First-principles data

Task: estimate the GGA-PBEsol result for the Ni₈Ga₂Sb(001) surface in C2/m, no. 12 (16.4 Å film).
Answer: DOS near EF (about ±0.2 eV) 0.892 states/eV per atom

Q: What does HSE give for Cs₅Hg₁₉ in I4/m, no. 87 (remark: doubtful: it includes the strain energy of another functional's geometry)?
A: The E_f is -0.22 eV/atom.

Task: estimate the PET-MAD-S 1.6+D3(BJ) (machine-learned potential) result for Sb substituting for Hg in Cu2HgSiSe4 in Pmn21 (1 in 4).
Answer: substitutional energy 1.29 eV

Task: estimate the PET-OMat-S (machine-learned potential) result for a neutral native H interstitial (Hᵢ) in SrNiH₆ in R3̄m, no. 166 (32-atom cell, from the pure elements).
Answer: ΔEf 0.84 eV

Q: What does r²SCAN give for Sr₂As in I4/mmm, no. 139?
A: The mean atomic volume is 32.7 Å³ per atom.

Task: estimate the HSE result for La4Te2SeS5 in P1.
Answer: computed bandgap 0.82 eV

Task: estimate the r²SCAN result for the neutral Ni vacancy (V_{Ni}) in NbIrNi₄ in F4̄3m, no. 216 (24-atom cell, from the pure elements) (remark: doubtful: it includes the strain energy of another functional's geometry).
Answer: ΔEf 0.94 eV

Q: What does r²SCAN give for a (001) film of VW (about 9 Å thick ({110} on the underlying cubic axes), with Ti for the outermost V)?
A: The E_vac − EF is 4.92 eV.

Task: estimate the HLE16 result for the BaHfSe₃(110) surface in Cmcm, no. 63 (10.0 Å film).
Answer: ionization potential 6.29 eV

Q: What does PET-OMat-S (machine-learned potential) give for indium bismuthide in Pmmn, no. 59?
A: The mean atomic volume is 30.4 Å³ per atom.
In experiments on InBi (P4/nmm), the volume is 29.88 Å³/atom (diffraction).

Task: estimate the GGA-PBEsol result for the neutral N vacancy (V_{N}) in Mg₄In₂N in I4₁/amd, no. 141 (28-atom cell).
Answer: DOS near EF (about ±0.4 eV) 0.261 states/eV per atom

Q: What does GGA-PBEsol give for Mg₄Hf₃ZrRh₄Ga₄ in P4̄3m, no. 215?
A: The mean atomic volume is 16.5 Å³ per atom.

Q: What does PET-OMat-S (machine-learned potential) give for a Cu-for-Zn substitution (Cu_{Zn}) in Sr₂NiZn₂P₃ in P6₃/mmc, no. 194 (1 in 12)?
A: The substitutional energy is 0.68 eV.

Task: estimate the r2SCAN+rVV10 result for ZrSeTe in Cm, no. 8.
Answer: DOS near EF (about ±0.4 eV) 0.191 states/eV per atom

Task: estimate the rMS-RPBEl result for Zr₆RuTe₂ in P6̄2m, no. 189.
Answer: DOS near EF (about ±0.4 eV) 0.777 states/eV per atom

Q: What does HISS give for a neutral native Fe interstitial (Feᵢ) in Y₃Fe₂Ge₇ in P2/m, no. 10 (24-atom cell)?
A: The DOS near EF (about ±0.4 eV) is 0.269 states/eV per atom, the spin polarisation near the Fermi level is -15.54 %, the net μ_spin per cell is 10.18 μ_B and the largest on-site spin moment is 2.449 μ_B.

Q: What does HSE give for a Si-for-Sn substitution (Si_{Sn}) (site 1 of 3) in MgMn₆Sn₆ in P6/mmm, no. 191 (16.7% Si)?
A: The DOS near EF (about ±0.4 eV) is 0.404 states/eV per atom, the spin polarisation near the Fermi level is -33.24 % and the largest on-site spin moment is 3.518 μ_B.

Task: estimate the LDA result for the Sc₈AgGa₂(110) surface in C2/m, no. 12 (4.4 Å film).
Answer: E_vac − EF 3.21 eV

Q: What does r2SCAN+SOC give for the Sc₃Ir₂Cu(100) surface in Cmmm, no. 65 (6.8 Å film)?
A: The E_vac − EF is 3.76 eV.

Q: What does rev-vdW-DF2 give for a Sn-for-Al substitution (Sn_{Al}) in AlB₂N₂P in I4̄m2, no. 119 (20% Sn)?
A: The computed maximum gap around the Fermi energy is 0.964 eV and the computed occupied-unoccupied gap is 0.000 eV.

Q: What does vdW-DF-C09 give for Lu2Ga2B4O11N in P1 (remark: doubtful)?
A: The computed maximum gap around the Fermi energy is 3.140 eV.

Q: What does GGA-PBEsol give for an Al-for-In substitution (Al_{In}) in ScPt₆In in P4/mmm, no. 123 (1 in 4)?
A: The DOS near EF (about ±0.4 eV) is 0.587 states/eV per atom.

Q: What does HSE06+D3 give for a sheet of CuP₂BiSe₆ in R3̄, no. 148 (1 layer) (remark: doubtful)?
A: The E_vac − E_CBM is 3.97 eV.

Task: estimate the SCAN0 result for a S-for-Se substitution (S_{Se}) (next to 1 Ag) in CaLaAgSe₃ in P2₁/m, no. 11 (1 in 12).
Answer: computed maximum gap around the Fermi energy 2.498 eV and computed occupied-unoccupied gap 2.498 eV

Task: estimate the PET-MAD-S 1.6 (machine-learned potential) result for Sc5Bi4Te in I4/m.
Answer: G_Hill 31.34 GPa, Hill Young's modulus EH 79.80 GPa, elastic modulus C11 119.3 GPa, elastic modulus C12 33.78 GPa, elastic modulus C13 21.81 GPa and elastic modulus C33 134.4 GPa

Q: What does HSE give for an I-for-Te substitution (I_{Te}) in AgInSeTe in R3m, no. 160 (1 in 7)?
A: The DOS near EF (about ±0.4 eV) is 0.173 states/eV per atom.

Task: estimate the PET-MAD-S 1.6 (machine-learned potential) result for neutral interstitial Ne (Neᵢ) in PtSe in P4₂/m, no. 84 (32-atom cell, Se-rich).
Answer: ΔEf 2.72 eV

Task: estimate the PET-OMat-S (machine-learned potential) result for a Bi-for-Te substitution (Bi_{Te}) (site 2 of 2) in Ge₇S₂Se₃Te₂ in Cm, no. 8 (1 in 6).
Answer: substitutional energy 0.95 eV

Task: estimate the HSE result for Ba₄Hg₂As₃P in Cm, no. 8.
Answer: calculated density 6.239 g/cm3, mean distance to the closest neighbouring atom 2.933 Å, a-axis length 17.33 Å, unit-cell parameter b 4.565 Å, c lattice constant 8.117 Å and conventional unit-cell parameter β 90.29 deg

Task: estimate the GGA-PBEsol result for In2Ga2PAs3 in P3m1.
Answer: computed occupied-unoccupied gap 0.000 eV

Task: estimate the rev-vdW-DF2 result for Hg₂SeS in P2₁/m, no. 11.
Answer: CBM effective mass 0.30 m_0

Q: What does r2SCAN+SOC give for neutral antisite W on the Ta sublattice (W_{Ta}) (site 1 of 2) in Ta₂WMoS₈ in P3m1, no. 156 (48-atom cell)?
A: The DOS near EF (about ±0.4 eV) is 0.281 states/eV per atom.